Calculated properties

We ran HISS on rhombohedral Al3As2Ga2Sb3 (R3m, no. 160) and found that its calculated max. energy gap near EF is 0.762 eV and its calculated highest occupied to lowest unoccupied eigenvalue gap is 0.762 eV.
We ran B3LYP on Cs on the K site in trigonal Cd2KNaSb2 (P-3m1, no. 164) (1 out of 4) (remark: doubtful: it relaxed to a cell whose proportions differ from the given one's by over 8%) and found that its calculated max. energy gap near EF is 0.888 eV and its calculated highest occupied to lowest unoccupied eigenvalue gap is 0.888 eV.
When Mg substituting for Sr in Sr2OsH6 (Fm-3m) (1 in 8) is calculated with SOGGA, the calculated max. energy gap near EF is 2.380 eV and the calculated highest occupied to lowest unoccupied eigenvalue gap is 2.380 eV.
When a neutral O monovacancy (site 4 of 6) in monoclinic CdMg3O6Sn2 (Pm, no. 6) (supercell of 24 atoms) is calculated with rVV10, the calculated max. energy gap near EF is 1.020 eV and the calculated highest occupied to lowest unoccupied eigenvalue gap is 0.000 eV.
We ran DFT-LDA on Ga2Al2P3As (P1) and found that its calculated max. energy gap near EF is 1.297 eV and its calculated highest occupied to lowest unoccupied eigenvalue gap is 1.297 eV.
We ran HSE06 hybrid DFT on Sb on the Cd site in rocksalt CdS (Fm-3m, no. 225) (x_Sb = 6.25%) and found that its calculated max. energy gap near EF is 0.524 eV and its calculated highest occupied to lowest unoccupied eigenvalue gap is 0.000 eV. Measurements on undoped CdS (phase not stated) find a band gap of 2.4 eV (bulk macrocrystals).
We ran DFT (PBEsol) on Ga on the Si site (site 1 of 6) in triclinic As2PtSi3 (P1, no. 1) (1 out of 18) and found that its calculated max. energy gap near EF is 0.272 eV and its calculated highest occupied to lowest unoccupied eigenvalue gap is 0.000 eV.
When Ni substituting for Zn (site 2 of 2) in MgZn3O4 (C2/m) (16.7% Ni) is calculated with HSE06 hybrid DFT, the calculated max. energy gap near EF is 2.474 eV, the calculated highest occupied to lowest unoccupied eigenvalue gap is 2.474 eV, the net spin magnetization integrated over the cell is 2 μ_B and the maximum site-projected spin moment is 1.740 μ_B. Experiment gives MgZn3O4 (alloy, P63mc) a band gap of 3.83 eV (film, optical absorption).
We ran r2SCAN meta-GGA on Sc2H2ClBr3 (P3m1) and found that its calculated max. energy gap near EF is 3.049 eV and its calculated highest occupied to lowest unoccupied eigenvalue gap is 3.049 eV.
We ran HSE06 hybrid DFT on Ti on the Nb site in rhombohedral LiNbO2 (R3m, no. 160) (1 out of 13) (remark: doubtful: a missing or small moment may come from starting with too little spin, or none) and found that its calculated max. energy gap near EF is 2.191 eV and its calculated highest occupied to lowest unoccupied eigenvalue gap is 0.000 eV.
We ran r2SCAN meta-GGA on Se on the N site in tetragonal Ba3N2OZn (P4/mmm, no. 123) (1 out of 8) and found that its calculated max. energy gap near EF is 0.632 eV and its calculated highest occupied to lowest unoccupied eigenvalue gap is 0.000 eV.
We ran HSE06 hybrid DFT on rhombohedral InO6ScZn3 (R3m, no. 160) and found that its calculated max. energy gap near EF is 3.054 eV and its calculated highest occupied to lowest unoccupied eigenvalue gap is 3.054 eV.